Within r²SCAN+D3(BJ), monoclinic MgAu2F8 (C2/m) (biaxially strained by -1.5% in the (001) plane) is found to have an atomic volume of 13.3 A^3/atom. Experimentally, unstrained MgAu2F8 (P21/c) has a volume of 14.02 Å³/atom (diffraction).
Within DFT (PBEsol), BaPtZn2Si (I4mm) is found to have an atomic volume of 20.0 A^3/atom.
tetragonal Mg2Y3Ag (P4/mmm) was studied in r²SCAN+D3(BJ)-ATM, where its atomic volume equals 25.9 A^3/atom.
Within SevenNet-l3i5 (machine-learned potential), cubic ZnTiIrGa (F-43m) is found to have an atomic volume of 14.5 A^3/atom.
Within r²SCAN+SOC, MoB3 (R-3m) is found to have an atomic volume of 9.1 A^3/atom.
monoclinic AuGeTe4 (C2/m) (biaxially strained by -1.2% in the (010) plane) was studied in HSE06 hybrid DFT, where its atomic volume equals 26.6 A^3/atom.
orthorhombic TiTa2Mo (Immm) was studied in PET-OMAD-S (machine-learned potential), where its atomic volume equals 16.7 A^3/atom.
trigonal ZnCd5Se2Te4 (P3m1) was studied in DFT (PBEsol), where its atomic volume equals 31.0 A^3/atom.
Within r2SCAN meta-GGA, monoclinic Cs3RbLi2P2 (Pm) is found to have an atomic volume of 34.6 A^3/atom.
Within r²SCAN+D3(BJ), gray arsenic (R-3m) (-2% uniaxial strain parallel to [11-20]) is found to have an atomic volume of 21.7 A^3/atom. Measurements on unstrained As (R-3m) find a volume of 21.30 Å³/atom (4 K, diffraction).
SrAg2Se2 (I4/mmm) was studied in DFT (PBEsol), where its atomic volume equals 22.6 A^3/atom.
Within PBEsol+D3(BJ), monoclinic Lu2Si2O7 (lutetium pyrosilicate) (C2/m) (biaxially strained by +1.5% in the (100) plane) is found to have an atomic volume of 12.5 A^3/atom. Experimentally, unstrained Lu2Si2O7 (C2/m) has a volume of 12.51 Å³/atom (293 K, diffraction).
NaCl-type strontium sulphide was studied in PET-OMAD-S (machine-learned potential), where its atomic volume equals 26.6 A^3/atom. When SrS (Fm-3m) is measured, the volume is 27.27 Å³/atom (diffraction).
Within HSE06 hybrid DFT, trigonal MgCd3Se4 (P3m1) is found to have an atomic volume of 28.3 A^3/atom.
Within DFT (PBEsol), Pd3NaAg2O6 (P2/m) is found to have an atomic volume of 13.3 A^3/atom.
monoclinic Sr2CaWO6 (C2/m) was studied in r²SCAN+rVV10, where its atomic volume equals 13.7 A^3/atom. Experimentally, Sr2CaWO6 (P21/c) has a volume of 13.84 Å³/atom (293 K, diffraction).
Within EAM (force field), L12 Ni3Pd (Pm-3m) is found to have an atomic volume of 12.0 A^3/atom.
Within MACE-MPA-0+D3(BJ) (machine-learned potential), BiAsSe (C2/m) (at 1 GPa) is found to have an atomic volume of 26.3 A^3/atom.
Within WC, cubic PdCu4Sn (F-43m) is found to have an atomic volume of 13.6 A^3/atom.
orthorhombic Cd2HgS2Te (Imm2) was studied in HSE06 hybrid DFT, where its atomic volume equals 28.6 A^3/atom.
anti-CdCl2-type diyttrium carbide (biaxially strained by +0.8% in the (0001) plane) was studied in DFT (PBEsol), where its atomic volume equals 22.6 A^3/atom. In experiments on unstrained Y2C (R-3m), the volume is 22.71 Å³/atom (diffraction).
Within N12, monoclinic Co2Fe3 (C2/m) (biaxially strained by -1.2% in the (001) plane) is found to have an atomic volume of 10.8 A^3/atom.
Within r²SCAN+D3(BJ), LiCa2SbO (P4/mmm) is found to have an atomic volume of 19.5 A^3/atom.
tetragonal CdGdPtGe2 (I-4m2) was studied in SevenNet-l3i5 (machine-learned potential), where its atomic volume equals 20.2 A^3/atom.